Calculated properties

Q: What does HSE06@PBE give for alpha-GaPO4 (space group P3121) (+1.2% biaxial strain in the (0001) plane)?
A: The calculated direct band gap is 6.871 eV.
In the lab, unstrained GaPO4 (P3121) shows a band gap of 7.1 eV.

Q: What does GGA-PBEsol give for an ultrathin sheet of ZrPtS2Se2?
A: The calculated direct band gap is 0.892 eV.

Q: What does BLYP give for silicon dioxide (SiO2) (space group P6_322) (under 8 GPa pressure)?
A: The calculated direct band gap is 5.749 eV.
When SiO2 (P42/mnm) at ambient pressure is measured, the optical gap is 8.75 eV (single crystal, 290 K, optical absorption threshold).

Q: What does GGA-PBE give for GeSi3O8 (space group Cmmm) (+3% (001) biaxial strain)?
A: The calculated direct band gap is 3.429 eV.

Q: What does PBE0 give for TiSi2GeO8 (space group P-1)?
A: The calculated direct band gap is 4.267 eV.

Q: What does GW (G₀W₀@PBE) give for Ba2STe (space group R-3m) (+1.5% (0001) biaxial strain)?
A: The calculated direct band gap is 3.188 eV.

Task: estimate the GGA-PBEsol result for LaSiGeTaO8 (space group I-4m2) (-1.5% (100) biaxial strain).
Answer: calculated direct band gap 3.246 eV

Task: estimate the HSE06@PBE result for an ultrathin sheet of GeAsSe (in-plane uniaxial ε = +2%, ⊥ shortest lattice translation).
Answer: calculated direct band gap 2.504 eV

Task: estimate the HSE06@PBE result for yttrium orthoaluminate (YAlO3) (space group R-3c) (+1.5% (0001) biaxial strain).
Answer: calculated direct band gap 6.772 eV

Task: estimate the GGA-PBEsol result for PbSnTi2O6 (space group P4/mmm).
Answer: calculated direct band gap 0.993 eV

Q: What does HSE06@PBE give for an ultrathin sheet of SrBi2O4 (biaxial in-plane strain ε = +0.75%)?
A: The calculated direct band gap is 4.243 eV.

Task: estimate the HSE result for SiGeO4 (space group P2_1) (-1.5% (001) biaxial strain).
Answer: calculated direct band gap 6.234 eV